crystal	symmetry	case	functional	result	experimental value
orthorhombic indium monosulfide	Pnnm, No. 58	-	GW (G₀W₀@PBE)	theoretical lowest direct band-gap energy E_dir 2.213 eV	smallest direct gap = 2.58 eV (orthorhombic, single crystal, 10 K, optical absorption)
HfSe2 (hafnium diselenide)	-	atomically thin sheet	PBEsol	ionization potential (IP) 5.46 eV	-